Calculated properties

At the PBEsol+D3 level, CdI2-type silicon disulfide (+1% uniaxial deformation along [11-20]) shows a calculated lowest direct bandgap of 1.976 eV.
At the PET-OMAD-S (machine-learned potential) level, HfAuGa in F-43m shows a speed of sound (longitudinal, polycrystalline) of 4.070 km s⁻¹, an aggregate shear-wave velocity V_S of 2.081 km s⁻¹ and a Debye temperature from elastic wave velocities of 256.6 K.
At the DFT (PBEsol) level, Ti₂WB₂ in P4/mbm, #127 shows an atomic volume of 11.3 A^3/atom.
At the PET-OMAD-S (machine-learned potential) level, Nb₅Hf in C2/m, #12 shows an atomic volume of 18.1 A^3/atom.
According to r2SCAN meta-GGA, CrSi₂ (chromium disilicide) in Fddd, #70 (+1% (001) biaxial strain) has a ΔE vs. the undeformed cell of 2.492 meV/atom and an average in-plane stress (σ_xx + σ_yy)/2 (tensile > 0) of 3.367 GPa.
When WS2 (P63/mmc) is measured, the smallest direct gap is 1.98 eV (300 K, A exciton transition energy, exciton binding not added). At the DFT-LDA level, 2H-tungsten disulfide in P6₃/mmc, #194 shows a calculated lowest direct bandgap of 1.885 eV.
According to r2SCAN meta-GGA, AgAu₂TeSe₃I in Cm, #8 has a density ρ of 7.047 g/cm3, an average nearest-neighbor distance ⟨d_NN⟩ of 2.555 Å, a cell parameter a of 9.935 Å, a b of 8.450 Å, a lattice constant c of 5.637 Å and a β angle of the conventional unit cell of 98.48 degrees.
At the DFT-LDA level, Sr₃CoO₆ in C2/m, #12 shows a calculated band gap E_g of 0.00 eV.
At the MVS level, BaAs in P-6m2 (remark: doubtful) shows an orientationally averaged effective hole mass (harmonic average) of 0.960 mₑ.
According to PET-OMat-S (machine-learned potential), Sc₃Pt₂Sn₃ in P-62m, #189 has a wavenumber of the lowest-lying optical phonon at the Brillouin zone centre (negative if imaginary) of 76.18 cm^-1.
According to HSE06 hybrid DFT, LaIn₂AuO₆ in P-1, #2 (remark: without LO-TO splitting) has an ω_max(Γ) of 639 cm^-1.
According to HSE06 hybrid DFT, InAl₂B₂N₅ in Imm2, #44 (+1.5% uniaxial deformation along [001]) has a calculated band gap E_g of 3.25 eV.
At the r2SCAN meta-GGA level, TiCoGe in P-62m (+3.6% biaxial strain in the (0001) plane, other dimensions held) (remark: doubtful: the cells may be in different spin or electronic states, so their differences needn't come from the stated change) shows a density of states within about 0.2 eV of the Fermi energy of 0.583 states/eV per atom, a spin polarisation near the Fermi level of -3.35 %, a maximum local spin moment of 1.391 Bohr magnetons, a ΔE vs. the undeformed cell of 14.66 meV/atom and an average in-plane stress (σ_xx + σ_yy)/2 (tensile > 0) of 5.932 GPa.
According to r2SCAN meta-GGA, TaVSi in Imma, #74 has an atomic volume of 14.3 A^3/atom.
According to DFT (PBEsol), MgCdZn₂S₄ in R3m, #160 has an orientationally averaged effective hole mass (harmonic average) of 0.468 mₑ, a G_VRH of 23.21 GPa, a modulus of elasticity (Hill average) of 62.43 GPa, a second-order elastic constant C11 of 103.4 GPa and a second-order elastic constant C12 of 48.39 GPa.
According to HSE06 hybrid DFT, ZrTi₂Si₂ in P4/mbm, #127 has a second-order elastic constant C33 of 203.1 GPa, a second-order elastic constant C44 of 110.6 GPa, a Poisson's ratio from the Hill-averaged bulk and shear moduli of 0.218, a speed of sound (longitudinal, polycrystalline) of 7.564 km s⁻¹, an aggregate shear-wave velocity V_S of 4.544 km s⁻¹ and a Debye temperature from elastic wave velocities of 592.2 K.
According to SCAN+rVV10, ZrAuGa in F-43m, #216 has an enthalpy of formation of -0.86 eV atom⁻¹.
According to HISS, PbAgBi in P6₃mc, #186 has a wavenumber of the lowest-lying optical phonon at the Brillouin zone centre (negative if imaginary) of 30.15 cm^-1.
At the HSE06 hybrid DFT level, Ga₃AlPAs₃ in Pmm2, #25 shows an enthalpy of formation of -0.52 eV atom⁻¹.
According to EAM (force field), Ta₃Ni in Pm-3n, #223 has a G_VRH of 39.03 GPa, a modulus of elasticity (Hill average) of 107.0 GPa, a second-order elastic constant C11 of 274.8 GPa, a second-order elastic constant C12 of 70.50 GPa, a second-order elastic constant C44 of 17.77 GPa and a maximum phonon frequency at Γ (simulation cell) of 241.7 cm^-1.
At the r²SCAN+D3(BJ) level, 3R-MoSe2 in R3m (-2.4% uniaxial strain along [0001]) shows an atomic volume of 20.0 A^3/atom.
Experimentally, La2O3 (C-form, Ia-3) has an optical gap of 5.6 eV (film, onset of strong absorption, UV absorption edge). According to HSE06 hybrid DFT, hexagonal lanthanum oxide (-3% uniaxial deformation along [11-20]) has a calculated lowest direct bandgap of 5.462 eV.
According to r2SCAN meta-GGA, GaAl₂N₃ in Imm2, #44 (at p = 3 GPa) has a wavenumber of the lowest-lying optical phonon at the Brillouin zone centre (negative if imaginary) of 224.0 cm^-1, an orientation-averaged phonon thermal conductivity at 300 K of 124.6 W/mK and a κ_l,avg (300 K, no isotope scattering) of 131.2 W/mK.
Measurements on unstrained CdTe (F-43m) find a volume of 34.01 Å³/atom (diffraction). According to DFT (PBEsol), zinc-blende CdTe in F-43m (+3% uniaxial strain along [001]) has an atomic volume of 34.4 A^3/atom.